monoclinic CdNa2Se4Sn [C2/m, #12], (010) biaxial strain, ε = -1.5%; DFT (LDA); volume: 22.6 A^3/atom
trigonal S5Se3W2Zr2 [P3m1, #156], using the W2Mo2S5Se3 cell parameters; r2SCAN+rVV10; density of states within about 0.4 eV of the Fermi energy: 0.212 states/eV per atom
MoO6W, 2D slab, isotropic in-plane strain of +0.8%; DFT-PBE; average nearest-neighbor distance: 1.787 Å; height difference Δz between the highest and lowest atoms: 6.377 Å; shortest W–neighbor distance in the first coordination shell: 1.706 Å; distance from W to its farthest first-shell neighbor: 2.076 Å
wurtzite MgO, uniaxial [11-20] strain of -0.8%; DFT-PBEsol (remark: without LO-TO splitting); highest Γ-point phonon frequency: 528 cm^-1 [experiment: unstrained MgO (rocksalt, Fm-3m): highest zone-centre phonon = 396 cm⁻¹ (single crystal, 300 K, infrared spectroscopic ellipsometry)]